Calculated properties

Formula, Symmetry, System, lab value, Functional, Remark, Volume [Å³ per atom]
YSi2TaO8, I-4m2, -, -, r²SCAN+D3(BJ), -, 10.9
Cd2MgSTe2, P3m1, -, -, r2SCAN meta-GGA, -, 31.3
M'-LuTaO4, P2/c, -, volume 11.92 Å³/atom (diffraction), r2SCAN meta-GGA, -, 11.9
monoclinic ordered Sr2Zn0.5Cd0.5PAs, Pm, -, -, r2SCAN meta-GGA, -, 28.9
hexagonal C2 N3 Ru2 W3, P-6m2, -, -, DFT-LDA, -, 9.9
CdHgS2, P3m1, -1.2% biaxial strain in the (0001) plane, -, PET-OMat-S (machine-learned potential), -, 26.2
tetragonal C1 N3 Nb3 Ta1, P4mm, -, -, DFT (PBEsol), -, 10.6
hexagonal Cd2 Nb1, P6/mmm, -, -, MACE-MPA-0 (machine-learned potential), -, 19.0
rhombohedral ordered Hg0.25Mg0.75Te0.25Se0.75, R3m, -, -, LAK, -, 29.5
rhombohedral O2 Sc1 Y1, R-3m, -, -, r2SCAN meta-GGA, -, 16.7
hexagonal Br1 F2 Rb1, P63/mmc, -, -, BLYP, doubtful: it relaxed to a cell whose proportions differ from the given one's by over 8%, 29.4
tetragonal O2 Te1 Y2, I4/mmm, uniaxial strain ∥ [100]: +1.6%, -, SevenNet-l3i5 (machine-learned potential), -, 19.8
Cd3Zn2Se4Te, Cm, -, -, MACE-MPA-0 (machine-learned potential), -, 28.6
CaYCo2Ge2, C2/m, -, -, HSE06 hybrid DFT, -, 18.6
cubic La1 N1, I-43m, -, La1 N1 (Fm-3m): volume 18.30 Å³/atom (diffraction), DFT (PBEsol), -, 27.7
tetragonal In1 O4 Ta1, I41/a, -, In1 O4 Ta1 (P2/c): volume 11.98 Å³/atom (diffraction), MACE-MPA-0+D3(BJ) (machine-learned potential), -, 11.6
orthorhombic Na1 O3, Imm2, -, volume 13.33 Å³/atom (diffraction), HSE06 hybrid DFT, -, 12.8
Cd3In3P3SeS2, Cm, -, -, DFT (PBEsol), -, 25.6
rhombohedral Ag1 Ga1 Te2, R3m, -, Ag1 Ga1 Te2 (I-42d): volume 29.51 Å³/atom (diffraction), PET-OMat-S (machine-learned potential), -, 32.4
ilmenite-type ZnGeO3, R-3, -, -, r²SCAN+D3(BJ), -, 9.9
Ag2HgGeS2Se2, C2, -, -, DFT (PBEsol), -, 24.0
monoclinic Al1 Ca1 Cl4 F2 In1, C2, -, -, r2SCAN meta-GGA, -, 24.7
rhombohedral Li1 N1 O1 Si1, R3m, -, -, DFT (PBEsol), -, 9.5
ScInN2, P3m1, -, -, LAK, -, 15.5
orthorhombic La1 Os1 Si3, Fmm2, -, -, PET-OMAD-S (machine-learned potential), -, 17.8
cubic Lu3 O1 Zr1, Pm-3m, -, -, OFR2, -, 20.5
rhombohedral ordered GaP0.25As0.5Sb0.25, R3m, -, -, PET-OMAD-S (machine-learned potential), -, 23.4
monoclinic As2 Sb1 Zn1, Cm, -, -, DFT-LDA, -, 21.3
monoclinic Ca1 Ge1 S2, Pm, -, -, MACE-MPA-0 (machine-learned potential), -, 22.8
Al2AsSb, R3m, -0.5% uniaxial strain along [11-20], -, DFT (PBEsol), -, 26.0
orthorhombic As3 B5 N2, Imm2, -, -, PET-MAD-S 1.6 (machine-learned potential), -, 10.2
tetragonal Ga1 Mn1 V1, I4mm, -, -, optB88-vdW, -, 12.7